Simulation summary

MACE-MPA-0 (machine-learned potential) predicts that molybdenum phosphide (space group P-6m2) (remark: without LO-TO splitting) has a maximum zone-center phonon frequency (no LO-TO splitting) of 229 1/cm. Experimentally, it has a highest zone-centre phonon of 409 cm⁻¹ (single crystal, Raman at room temperature). BEEF-vdW predicts that L12 HfPt3 (space group Pm-3m) (remark: without LO-TO splitting) has a maximum zone-center phonon frequency (no LO-TO splitting) of 158 1/cm. LDA gives AgNCO (space group P2_1/m) (remark: without LO-TO splitting) a maximum zone-center phonon frequency (no LO-TO splitting) of 2278 1/cm. Measurements on it find a highest zone-centre phonon of 2152 cm⁻¹ (powder, FT-IR absorption). PET-MAD-S 1.6+D3(BJ) (machine-learned potential) gives Cu2MgGeSeTe3 (space group Cm) (remark: without LO-TO splitting) a maximum zone-center phonon frequency (no LO-TO splitting) of 286 1/cm. PBEsol+D3(BJ) gives wurtzite MgSe (space group P63mc) (+1% biaxial strain in the (0001) plane) (remark: without LO-TO splitting) a maximum zone-center phonon frequency (no LO-TO splitting) of 293 1/cm. GGA-PBEsol gives SrCaLa4In2N2 (space group I4/mmm) (+3.6% uniaxial strain along [110]) (remark: without LO-TO splitting) a maximum zone-center phonon frequency (no LO-TO splitting) of 381 1/cm. PET-OMAD-S (machine-learned potential) gives the La-Cu-Ni compound La6Cu3Ni (space group Amm2) (remark: without LO-TO splitting) a maximum zone-center phonon frequency (no LO-TO splitting) of 128 1/cm. LDA+SOC gives C3IN (space group P2_1/m) (external pressure of 1.5 GPa) (remark: without LO-TO splitting) a maximum zone-center phonon frequency (no LO-TO splitting) of 2258 1/cm. r²SCAN gives Zn2Cd2SeS3 (space group C2) (remark: without LO-TO splitting) a maximum zone-center phonon frequency (no LO-TO splitting) of 308 1/cm. GFN1-xTB (tight binding) predicts that lonsdaleite-type tin ((0001) in-plane biaxial strain of -1.5%) (remark: without LO-TO splitting) has a maximum zone-center phonon frequency (no LO-TO splitting) of 228 1/cm. As measured, Sn (β-Sn, I41/amd) has a highest zone-centre phonon of 126.6 cm⁻¹ (Γ5 mode, zero-pressure value of fit to pressure data, Raman spectroscopy). GGA-PBEsol predicts that Rb2CuAuO4 (space group Amm2) (remark: without LO-TO splitting) has a maximum zone-center phonon frequency (no LO-TO splitting) of 632 1/cm. GGA-PBEsol gives Zr3CN2 (space group Immm) (remark: without LO-TO splitting) a maximum zone-center phonon frequency (no LO-TO splitting) of 582 1/cm. SevenNet-0 (machine-learned potential) gives the copper platinum fluoride CuPtF6 (space group R-3) (uniaxial strain ε = -1% along [0001]) (remark: without LO-TO splitting) a maximum zone-center phonon frequency (no LO-TO splitting) of 517 1/cm. r²SCAN gives Ge8SiC (space group Imm2) (remark: without LO-TO splitting) a maximum zone-center phonon frequency (no LO-TO splitting) of 500 1/cm. GGA-PBEsol predicts that Ga5P2Sb3 (space group I-4m2) (remark: without LO-TO splitting) has a maximum zone-center phonon frequency (no LO-TO splitting) of 330 1/cm. r²SCAN gives the lithium silver iodide LiAg3I4 (space group I-42m) ((001) in-plane biaxial strain of +3%) (remark: without LO-TO splitting) a maximum zone-center phonon frequency (no LO-TO splitting) of 264 1/cm.